Calculated properties

Q: What does DFT-r2SCAN give for the (10$\bar{1}$) face of monoclinic Ge1 S3 Sc6 in C2/m, monoclinic?
A: The surface energy per unit area is 0.81 J/m2.

Q: What does DFT-HSE06 give for trigonal Y$_{2}$O$_{2}$S?
A: The formation energy from the elements is -3.38 eV atom⁻¹.

Q: What does DFT-r2SCAN give for hexagonal Ga1 Mn6 Sn5 Zr1 in P$\bar{6}$m2, hexagonal?
A: The G is 55 GPa and the Young's modulus is 131 GPa.

Task: estimate the DFT-r2SCAN result for triclinic Ba2 O7 V2 in P$\bar{1}$, triclinic.
Answer: self-trapped hole level depth 1.95 eV, self-trapping energy of the hole polaron 0.70 eV and STH level depth on oxygen 1.95 eV

Q: What does DFT-r2SCAN give for a B$_{\mathrm{i}}$ center in monoclinic O2 Si1 in C2/m, monoclinic (remark: with the framework broken)?
A: The B–host binding energy for a single guest atom is -3.63 eV.

Task: estimate the DFT-r2SCAN result for the (401) surface of Sc5HfN4 in C2/m.
Answer: surface energy per unit area 1.81 J/m2

Q: What does r²SCAN+rVV10 give for a neutral V$_{\mathrm{Te}}$ center in tetragonal Ag1 In3 Sb2 Te2 in P$\bar{4}$m2, tetragonal (Te-rich)?
A: The defect formation enthalpy ΔH$_{f}$ is 2.33 eV.

Task: estimate the DFT-r2SCAN result for rhombohedral Al3 Pd3 Pt1 Si1 in R3, rhombohedral.
Answer: bulk modulus B$_{0}$ 180 GPa

Q: What does r²SCAN+rVV10 give for the (10$\bar{1}$1) face of rhombohedral As1 Bi2 Te1 in R$\bar{3}$m, rhombohedral (remark: perhaps lowered by a distortion)?
A: The surface energy per unit area is 0.35 J/m2.

Task: estimate the DFT-r2SCAN result for tetragonal Cu2 Mg1 Sn1 Te4 in I$\bar{4}$, tetragonal.
Answer: density 5.41 g/cm3, formation energy with respect to competing phases 26 meV/atom and crystal binding energy relative to isolated atoms 3.11 eV atom⁻¹

Q: What does DFT-r2SCAN give for orthorhombic Hf1 Na1 O4 Sc1 in Pmc2$_{1}$, orthorhombic?
A: The ε$_{∞}$ (r2SCAN) is 3.88.

Task: estimate the DFT-r2SCAN result for tetragonal Cs1 P3 Zn4 in P4/mmm, tetragonal.
Answer: atomic volume 21.4 A^3/atom
Experimentally, it has a volume of 21.56 Å³/atom (200 K, diffraction).

Task: estimate the r²SCAN+rVV10 result for half-Heusler YPdSb.
Answer: atomic volume 23.4 A^3/atom

Q: What does DFT-r2SCAN give for B2 NiGa?
A: The density is 8.95 g/cm3, the formation energy with respect to competing phases is 45 meV/atom, the crystal binding energy relative to isolated atoms is 4.09 eV atom⁻¹ and the DOS(E$_{F}$) is 0.40 per eV per atom.

Task: estimate the r²SCAN+rVV10 result for monoclinic C2 F5 La1 N4 Sr3 in Cm, monoclinic.
Answer: density 4.51 g/cm3, formation energy with respect to competing phases -12 meV/atom and crystal binding energy relative to isolated atoms 5.92 eV atom⁻¹

Q: What does r²SCAN+rVV10 give for tetragonal O2 Sc2 Sn1 in I4/mmm, tetragonal?
A: The magnetic moment per atom is 0.00 μB per atom.

Task: estimate the DFT-HSE06 result for ilmenite-type MnGeO$_{3}$ in R$\bar{3}$, rhombohedral.
Answer: formation energy from the elements -1.84 eV atom⁻¹

Q: What does py-sc-fermi, on r²SCAN's energies with HSE06's band edges give for trigonal Cd1 Mg1 S1 Te1 in P3m1, trigonal?
A: The log₁₀(p/cm⁻³) at 300 K is 18.2.

Q: What does r²SCAN+rVV10 give for monoclinic B1 F5 Mg1 in C2/c, monoclinic?
A: The bulk modulus B$_{0}$ is 40 GPa.

Task: estimate the DFT-r2SCAN result for the (100) surface of La3SiBr3 in I4132.
Answer: surface energy per unit area 0.48 J/m2

Q: What does DFT-r2SCAN give for LiSc2O in R-3m?
A: The maximum atomic magnetic moment μ$_{max}$ is 0.29 μ_B, the magnetisation μ$_{0M}$ is 0.00 T, the absolute spin polarisation at the Fermi level is 0.00 % and the energetic preference for ferromagnetism over the lowest-lying alternative ordering is -29 meV per magnetic atom.

Task: estimate the DFT-r2SCAN result for Zr6PdZn in Pm-3.
Answer: atomic volume 20.6 A^3/atom

Task: estimate the revTPSS result for B2 RhGa in Pm-3m.
Answer: atomic volume 13.4 A^3/atom
Experiment gives RhGa (Pm-3m) a volume of 13.55 Å³/atom (diffraction).

Task: estimate the DFT-r2SCAN result for tetragonal Mo4 Na4 O16 Th1 in I4$_{1}$/a, tetragonal.
Answer: atomic volume 15.4 A^3/atom

Task: estimate the r²SCAN+rVV10 result for the (100) face of tetragonal Al1 In1 Se4 Zn1 in I$\bar{4}$, tetragonal.
Answer: ionization potential (IP) 6.11 eV

Q: What does r²SCAN+rVV10 give for trigonal Ga1 Ge1 Se3 in P$\bar{3}$1m, trigonal?
A: The magnetic moment per atom is 0.00 μB per atom.

Task: estimate the DFT-r2SCAN result for the (01$\bar{1}$2) face of rhombohedral Ga1 Ge1 O2 in R$\bar{3}$m, rhombohedral.
Answer: surface energy per unit area 0.81 J/m2

Task: estimate the DFT-r2SCAN result for the (10$\bar{1}$0) face of hexagonal N2 Pt1 Ti3 in P6$_{3}$/mmc, hexagonal.
Answer: E$_{ad}$ of O using r²SCAN -2.019 eV

Q: What does DFT-r2SCAN give for the (110) face of orthorhombic Dy2 Pd1 Tb1 in Pnma, orthorhombic?
A: The E$_{vac}$ − E$_{F}$ is 3.38 eV.

Q: What does the study of a defect (r²SCAN+rVV10, against HSE06's band edges) give for a Br$_{\mathrm{i}}$ center in rhombohedral S2 Ti1 in R$\bar{3}$m, rhombohedral?
A: The mid-gap defect formation energy in the most favourable chemical-potential limit is 2.22 eV and the energy to form the interstitial from its elemental reservoir at a mid-gap Fermi level is 1.14 eV.

Task: estimate the HSE06 (on a learned potential's structures, which DFT didn't relax again where its forces were small, with any size correction from that potential's own relaxations, and in HSE06's lattice) result for tetragonal O9 Sr1 V4 in P4/n, tetragonal.
Answer: lowest barrier to long-range interstitial Cu migration with the HSE06 hybrid functional 0.651 eV

Q: What does DFT-r2SCAN give for CsNbF6 in R-3?
A: The calculated band gap is 6.21 eV.